First-principles data

Experiment gives PtSe2 (P-3m1) a volume of 20.18 Å³/atom (diffraction). When 1T-PtSe2 (P-3m1) is calculated with optB88-vdW (remark: doubtful: it relaxed to a cell whose proportions differ from the given one's by over 8%), the volume is 22.2 Å³ per atom. We ran PBEsol on a sheet of Sb2STe2 (under an in-plane biaxial strain of +2.25%) and found that its energy relative to the unstrained cell is 7.382 meV/atom and its mean in-plane stress, positive in tension is 1.739 N/m. As measured, AlN (F-43m) has a highest zone-centre phonon of 646 cm⁻¹ (film, infrared spectroscopic ellipsometry). We ran PBE on rock-salt AlN (remark: without LO-TO splitting) and found that its top optical phonon is 442 cm⁻¹. We ran LDA on trigonal HgCuSTe (P3m1) (remark: without LO-TO splitting) and found that its top optical phonon is 324 cm⁻¹.